Task: estimate the PBE result for orthorhombic Sr2Pb (space group Pnma).
Answer: ΔE_f -0.55 eV/atom

Task: estimate the r2SCAN result for B1 MgSe.
Answer: crystallographic density D_x 4.19 g/cc, energy above the lowest-energy combination of other phases 11 meV per atom and E_coh 3.58 eV/atom
Experimentally, it has a density of 4.2 g/cm³ (rock salt). Experimentally, MgSe (phase not stated) has a cohesive energy of 662 kJ/mol (heats of formation).

Q: What does r2SCAN give for Sr2Os2O7 (space group Imm2)?
A: The ΔE_f is -1.99 eV/atom.

Q: What does r2SCAN give for perovskite MnVO3 (space group Pnma) (remark: the magnetic order is undecided)?
A: The total magnetic moment per atom is 1.20 μB per atom.

Q: What does r2SCAN give for rhombohedral Ni3S2?
A: The average volume per atom is 13.1 A^3/atom.
Measurements on it find a volume of 13.60 Å³/atom (diffraction).

Task: estimate the r2SCAN result for hexagonal Fe2NiBe3 (space group P6_3/mmc).
Answer: max. atomic moment 2.70 μB, magnetization 1.10 T, absolute value of the spin polarization at E_F 51 % and energy change from FM to the most stable non-FM ordering 26.3 meV per magnetic atom

Task: estimate the r2SCAN result for monoclinic Ca2Fe2Si2N (space group C2/m).
Answer: max. atomic moment 2.05 μB, magnetization 0.00 T, absolute value of the spin polarization at E_F 0.0 % and energy change from FM to the most stable non-FM ordering -194 meV per magnetic atom

Q: What does r²SCANh give for trigonal SrGaSiH (space group P3m1)?
A: The theoretical band gap is 1.09 eV.

Q: What does HSE06 give for trigonal MgHf2CN2 (space group P-3m1)?
A: The total magnetic moment per atom is 0.00 μB per atom.

Q: What does r2SCAN give for G-phase Ti6Co16Si7?
A: The max. atomic moment is 1.14 μB, the magnetization is 0.00 T, the absolute value of the spin polarization at E_F is 0.0 % and the energy change from FM to the most stable non-FM ordering is -23 meV per magnetic atom.

Task: estimate the r2SCAN result for tetragonal AlTaO4 (space group I4_1md).
Answer: total magnetic moment per atom 0.00 μB per atom

Q: What does r²SCAN+U give for monoclinic Li2NiFeO4 (space group C2/c)?
A: The crystallographic density D_x is 4.57 g/cc and the energy above the lowest-energy combination of other phases is 26 meV per atom.

Q: What does r²SCAN+rVV10 give for trigonal Y2ZnMn2N4 (space group P3m1)?
A: The ΔE_f is -0.99 eV/atom.

Task: estimate the r²SCAN+rVV10 result for tetragonal FeGa2Se4 (space group P-42m).
Answer: crystallographic density D_x 5.10 g/cc, energy above the lowest-energy combination of other phases 6 meV per atom and E_coh 3.71 eV/atom

Task: estimate the PBE result for C16 Zr2Ni (space group I4/mcm).
Answer: bulk elastic modulus 120 GPa
As measured, it has a bulk modulus of 119 GPa (CuAl2 type (C16), extrapolated to 0 K).

Task: estimate the r2SCAN result for Sm4Fe3PdO12 (space group P-1).
Answer: current spin polarization along the optimal direction 0.0 %, maximum altermagnetic splitting ΔE_max 0.00 eV and average altermagnetic spin splitting 0.000 eV